Calculated properties

[LAK] A15 Mo3Al (space group Pm-3n): atomic volume = 15.7 Å^3/atom
[DFT-r2SCAN] barium iron rhodium phosphide (BaFeRhP₂) (space group I-4m2, no. 119): atomic volume = 18.9 Å^3/atom
[DFT-r2SCAN] 2H-SiC (space group P63mc), -0.75% biaxial strain in the (11-20) plane: atomic volume = 10.2 Å^3/atom; vs observed: unstrained SiC (P63mc): volume 10.34 Å³/atom (diffraction)
[DFT (LDA)] Mg₅S₃Te₂ (space group I-4m2, no. 119): atomic volume = 26.2 Å^3/atom
[MACE-MPA-0 (machine-learned potential)] Hg₂GeSiSb₄ (space group I-4, no. 82): atomic volume = 32.3 Å^3/atom
[rev-vdW-DF2] K₄IBrCl₂F₄ (space group Amm2, no. 38), -4.5% biaxial strain in the (001) plane: atomic volume = 23.3 Å^3/atom
[N12] lutetium potassium oxide (LuKO₂) (space group R-3m, no. 166): atomic volume = 17.6 Å^3/atom
[PET-MAD-S 1.6 (machine-learned potential)] yttrium gallium aluminum arsenide (Y₂Ga₂Al₃As₇) (space group R3m, no. 160): atomic volume = 25.8 Å^3/atom
[DFT-r2SCAN] Ba₂CrVSO₅ (space group I4mm, no. 107) (remark: not the ground state): atomic volume = 14.0 Å^3/atom
[r2SCAN+rVV10] α-GeSe (space group Pnma), +0.5% uniaxial strain along [010]: atomic volume = 23.8 Å^3/atom; vs observed: unstrained GeSe (Pnma): volume 22.91 Å³/atom (diffraction)
[TM] MgYAuCu (space group F-43m): atomic volume = 19.0 Å^3/atom
[r2SCAN+D3(BJ)] Ga₂Te₂Se (space group Cm, no. 8): atomic volume = 29.8 Å^3/atom
[r2SCAN+D3(BJ)] Al2SeS (space group R3m): atomic volume = 23.2 Å^3/atom
[OFR2] intermetallic CaY₂Pt₂Au (space group I4mm, no. 107): atomic volume = 21.4 Å^3/atom
[DFT-PBEsol] scandium aluminum nitride (ScAlN₂) (space group P4/mmm, no. 123), at 4 GPa: atomic volume = 9.8 Å^3/atom
[HSEsol] In₄AlPAs₄ (space group Imm2, no. 44), +3% uniaxial strain along [100]: atomic volume = 26.3 Å^3/atom
[PBEsol+D3(BJ)] lithium oxide (LiO) (space group P4₂/mnm, no. 136), -3% biaxial strain in the (001) plane (remark: doubtful: it relaxed to a cell whose proportions differ from the given one's by over 8%): atomic volume = 8.8 Å^3/atom; vs observed: unstrained LiO (P63/mmc): volume 8.37 Å³/atom (diffraction)
[DFT-r2SCAN] tin nickel antimonide (SnNiSb) (space group F-43m, no. 216): atomic volume = 20.9 Å^3/atom
[SevenNet-0 (machine-learned potential)] barium zirconium tin oxide (Ba₂ZrSnO₆) (space group R-3, no. 148): atomic volume = 15.0 Å^3/atom
[DFT-HSE06] intermetallic Ti₈CuRuRh₂ (space group I4/mmm, no. 139): atomic volume = 15.1 Å^3/atom
[r2SCAN+SOC] WAl3 (space group P4/mmm): atomic volume = 15.6 Å^3/atom
[PET-OMat-S+D3(BJ) (machine-learned potential)] intermetallic LiYPtSn (space group F-43m, no. 216): atomic volume = 18.3 Å^3/atom
[BEEF-vdW] AlGa₃N₃Sb (space group Cm, no. 8): atomic volume = 17.6 Å^3/atom
[AM05+SOC] SnGe₄Si₇ (space group P3m1, no. 156): atomic volume = 22.1 Å^3/atom